DFT results

Within SevenNet-l3i5 (machine-learned potential), BiGaNi2 (Pmn21, no. 31) (uniaxial strain ε = +1.5% along [001]) is found to have a volume of 16.1 Å³ per atom.
Within r²SCAN, AlGaAsSb (P3m1, no. 156) is found to have a lowest optical phonon at the zone centre (negative if imaginary) of 58.29 cm⁻¹.
HgCd2Te3 (P3m1, no. 156) was studied in r²SCAN, where its elastic constant C33 equals 66.53 GPa, its elastic constant C44 equals 12.11 GPa, its Poisson's ratio (Hill average) equals 0.344, its longitudinal speed of sound in a polycrystal equals 3.053 km/s, its transverse speed of sound in a polycrystal equals 1.488 km/s and its elastic Debye temperature equals 151.6 K.
Within GGA-PBE, Cu5Ir (R-3m, no. 166) (at a pressure of 3 GPa) is found to have a density of states within about 0.2 eV of the Fermi level of 0.577 states/eV per atom.
cuprite-type Au2O was studied in PBEsol0, where its calculated smallest direct gap equals 1.951 eV.
Measurements on TiMgO3 (R-3) find a highest zone-centre phonon of 714 cm⁻¹ (powder, 293 K, Raman spectroscopy). TiMgO3 (C2/c, no. 15) was studied in rigid-ion Morse (force field) (remark: without LO-TO splitting), where its top optical phonon equals 843 cm⁻¹.
Within PBE+U, Y3MnO6 (Cmc21) is found to have a lattice constant a of 9.028 Å, a lattice constant b of 10.90 Å and a lattice constant c of 5.433 Å.
TaNb2TiO8 (Pm, no. 6) was studied in GGA-PBE, where its net moment equals 0.06 μB per atom.
Within GGA-PBEsol, Mg3CdZn4O8 (Pm) is found to have a calculated band gap of 1.22 eV.
Measurements on In2Ge2O7 (C2/m) find a volume of 12.73 Å³/atom (300 K, diffraction). Within r²SCAN, pyrochlore In2Ge2O7 is found to have a volume of 10.5 Å³ per atom.
In the lab, unstrained CdO (rocksalt, Fm-3m) shows a highest zone-centre phonon of 262 cm⁻¹ (infrared measurements). Within PET-OMat-S (machine-learned potential), zincblende CdO (ε_biax = +0.75% in the (001) plane) (remark: without LO-TO splitting) is found to have a top optical phonon of 317 cm⁻¹.
Fe3Eu4B6 (R-3m, no. 166) was studied in PBE+U, where its volume equals 14.7 Å³ per atom.
Within MACE-MPA-0 (machine-learned potential), LiSbTe2 (P-3m1) (-1% uniaxial strain along [0001]) is found to have a lowest optical phonon at the zone centre (negative if imaginary) of 65.95 cm⁻¹.
ordered HgSe0.8Te0.2 (I-4m2, no. 119) (uniaxial strain ε = -2% along [001]) was studied in Stillinger-Weber (force field) (remark: without LO-TO splitting), where its top optical phonon equals 215 cm⁻¹.
Within MACE-MPA-0 (machine-learned potential), Ag4CuNiSn2 (Pm) is found to have a shear modulus (Hill average) of 21.96 GPa and a Young's modulus (Hill average) of 60.46 GPa.
NdKTe2 (R-3m, no. 166) was studied in r²SCAN, where its net moment equals 0.75 μB per atom.